Simulation summary

- zirconium ditelluride (010) [C2/m, #12], 3.9 Å thick film: HSE theoretical band gap Eg 1.02 eV
- K3MoO3F3 [R3, #146]: DD-RSH-CAM theoretical max. energy gap near EF 8.744 eV, theoretical occupied-unoccupied gap 8.744 eV
- ordered Cs0.5K0.5CdP (11-20) [P-3m1, #164], 6.6 Å thick film: GGA-PBEsol ionisation energy 3.78 eV
- Sc3Zr5N8 [R-3m, #166]: r²SCAN near-Fermi-level density of states (DOS, window half-width ≈ 0.4 eV) 0.265 states/eV per atom
- scheelite gadolinium niobate: HISS theoretical band gap Eg 6.28 eV; vs observed: GdNbO4 (monoclinic fergusonite, C2/c): band gap 4.93 eV (powder, UV-vis diffuse reflectance)
- Ti2ZnGe3 (010) [Amm2, #38], 5.5 Å thick film: r²SCAN (remark: doubtful: the cell's symmetry or starting geometry may have kept it from a lower structure) separation of the film's two opposite outermost atomic planes 3.945 angstrom
- LaRhNiSnSb [P4/nmm, #129]: r²SCAN formation energy from the elements -0.81 eV/atom
- FeCu4SeS3 [Cm, #8]: r²SCAN crystal density 5.195 g/cc, mean nearest-neighbour (NN) spacing 2.294 angstrom, unit cell dimension a 7.652 angstrom, lattice parameter b 7.580 angstrom, unit cell dimension c 6.548 angstrom, β (conventional cell) 125.3 degrees